1. LiPt₂ (Fd-3m, #227): r2SCAN meta-GGA V/N 16.7 Å3/atom; vs measured: volume = 18.29 Å³/atom (diffraction)
2. Sr2HfS4 (Pbam): HSE06 hybrid DFT V/N 25.0 Å3/atom
3. VMo2O6 (P42/mnm): r2SCAN meta-GGA V/N 10.6 Å3/atom
4. ZnNi9O10 (P-1): HSE06 hybrid DFT V/N 9.2 Å3/atom
5. La₃CoO₇ (Cmcm, #63): r2SCANh V/N 13.8 Å3/atom
6. ordered Sr₀.₈Ca₀.₂O (I4/m, #87): HSE06 hybrid DFT V/N 16.5 Å3/atom
7. chalcopyrite magnesium germanium phosphide: r2SCANh V/N 21.9 Å3/atom
8. Zr5CrSb2 (I4/mcm): r2SCAN meta-GGA V/N 21.7 Å3/atom
9. Pt₂B (P6₃/mmc, #194): r2SCAN meta-GGA V/N 12.8 Å3/atom
10. Mo₁₃O₃₃ (C2, #5): r2SCAN meta-GGA V/N 13.1 Å3/atom
11. double perovskite barium magnesium tungstate (Fm-3m, #225): r2SCAN+U V/N 13.4 Å3/atom; vs measured: volume = 13.35 Å³/atom (diffraction)
12. Ge4Sb2Te7 (R-3m): r2SCAN+rVV10 V/N 28.7 Å3/atom
13. Ba₃Au₈ (Immm, #71): r2SCAN meta-GGA V/N 26.8 Å3/atom
14. Hf₆In₂N (Fm-3m, #225): r2SCAN meta-GGA V/N 19.5 Å3/atom
15. Y₂AgTe (Cmcm, #63): r2SCAN+rVV10 V/N 26.8 Å3/atom
16. RbHgI₃ (P2₁/c, #14): r2SCAN+rVV10 V/N 42.6 Å3/atom